Q: What does r²SCAN+SOC give for the (10-10) face of hexagonal Sc6IrSb2 (space group P-62m) (19.8-Å-thick slab) (remark: doubtful: it includes the strain energy of another functional's geometry)?
A: The E_surf is 1.00 J/m^2.

Task: estimate the HSE12 result for monoclinic Ba2Ti6O13 (space group C2/m).
Answer: N(E) within ~0.4 eV of EF 0.063 states/eV per atom

Q: What does r²SCAN give for Mn substituting for Fe (9-fold site) in HfFe5B2 (space group Immm) (1 in 15)?
A: The N(E) within ~0.4 eV of EF is 0.394 states/eV per atom, the degree of spin polarisation around EF is 2.36 %, the net magnetic moment of the simulation cell (spin only) is 32.17 μB and the maximum atom-resolved spin moment is 2.429 μB.

Task: estimate the HSE06@PBE result for MgInBr3 (space group Pnma).
Answer: calculated band-gap energy 2.60 eV

Task: estimate the LDA result for substitutional lithium on the magnesium site in orthorhombic Mg2RuH4 (space group Cmcm) (1 out of 16).
Answer: calculated max. energy gap near EF 0.702 eV and calculated E_gap (HOMO-LUMO) 0.000 eV

Task: estimate the PBEsol result for the (110) face of tetragonal MnFe2Pt2Ni (space group P4/mmm) (7.6-Å-thick slab) (remark: not the ground state).
Answer: net spin moment 1.87 μ_B/atom

Q: What does r²SCAN+rVV10 give for a neutral vacancy on the palladium sublattice in a sheet of palladium selenite (40-atom cell, μi = μi(pure element)) (remark: doubtful)?
A: The E_f is 2.06 eV.

Q: What does revTPSS give for AlB2-type CrB2 (space group P6/mmm)?
A: The N(E) within ~0.4 eV of EF is 0.558 states/eV per atom, the degree of spin polarisation around EF is 46.50 % and the maximum atom-resolved spin moment is 1.686 μB.
In the lab, CrB2 (P6/mmm) shows an ordered moment of 0.5 μB (hexagonal C32 (AlB2-type), single crystal, for Cr, neutron scattering).

Task: estimate the r²SCAN result for Ga substituting for In in Ti5In2 (space group C2/m) (1 in 8).
Answer: a 9.788 Å, unit cell dimension b 3.878 Å, unit-cell parameter c 6.652 Å, average distance from the dopant site to its 12 nearest neighbors 2.896 Å and ΔV_atom/V_atom -1.339 %

Task: estimate the vdW-DF-C09 result for RbTcF6 (space group R-3m).
Answer: atomic volume 15.5 Å3/atom

Q: What does HSE06 give for the (110) surface of PtSbAs (space group P21/c) (8.8 Å film) (remark: doubtful: it includes the strain energy of another functional's geometry)?
A: The E_surf is 1.27 J/m^2.

Q: What does PBEsol give for Mg substituting for Cu in theta-Al2Cu (space group I4/mcm) (6.25% Mg) (remark: doubtful: the k-mesh, or the interpolation on it, may be too coarse)?
A: The N(E) within ~0.4 eV of EF is 0.345 states/eV per atom.

Task: estimate the rev-vdW-DF2 result for monoclinic GeBiSbTe4 (space group P21/m).
Answer: formation enthalpy -0.15 eV per atom

Task: estimate the r²SCAN result for a neutral N vacancy (next to 4 Al) in AlBN2 (space group P-4m2) (32-atom cell, from the pure elements).
Answer: E_f 5.54 eV

Task: estimate the SevenNet-l3i5+D3(BJ) (machine-learned potential) result for CdHg4Te5 (space group Imm2).
Answer: lowest optical-branch frequency at the BZ center (negative for an imaginary mode) 10.23 cm-1

Task: estimate the r²SCAN result for substitutional tellurium on the bromine site (next to 2 Ca and 1 Mn) in a sheet of Ca2MnBr6 (1 out of 18) (remark: doubtful).
Answer: electron affinity (EA) 5.68 eV

Task: estimate the HSE06 result for substitutional phosphorus on the oxygen site in anatase titanium dioxide (space group I41/amd) (1 out of 20).
Answer: unit-cell parameter c 9.715 Å, average distance from the dopant site to its 3 nearest neighbors 2.355 Å and ΔV_atom/V_atom 5.264 %

Q: What does LDA give for the (010) face of orthorhombic tungsten diarsenide (space group Cmc21) (5.9-Å-thick slab)?
A: The N(E) within ~0.2 eV of EF is 0.773 states/eV per atom.

Task: estimate the PBEsol result for substitutional tungsten on the zirconium site (site 1 of 2) in monoclinic Hf2Zr2NbN5 (space group C2) (1 out of 6).
Answer: N(E) within ~0.4 eV of EF 0.341 states/eV per atom

Q: What does SevenNet-l3i5 (machine-learned potential) give for γ-MoC (space group P-6m2)?
A: The atomic volume is 10.5 Å3/atom.

Task: estimate the r²SCAN result for substitutional indium on the aluminum site in tetragonal Pd2Au2Al (space group I4/mmm) (1 out of 5).
Answer: ΔE_sub 1.28 eV

Q: What does r²SCAN give for substitutional chromium on the titanium site in pseudobrookite-type aluminum titanate (1 out of 6)?
A: The net magnetic moment of the simulation cell (spin only) is 2 μB and the maximum atom-resolved spin moment is 1.708 μB.

Task: estimate the r²SCAN+rVV10 result for a neutral vacancy on the titanium sublattice (site 2 of 2) in monoclinic HfTi2O6 (space group Cm) (36-atom cell, μi = μi(pure element)).
Answer: E_f 16.30 eV

Q: What does PBEsol give for a neutral Cu-on-Ni antisite (next to 7 Cu, 4 Ni and 1 Ta) in TaNi6Cu5 (space group P2/m) (24-atom cell, from the pure elements)?
A: The E_f is 0.17 eV.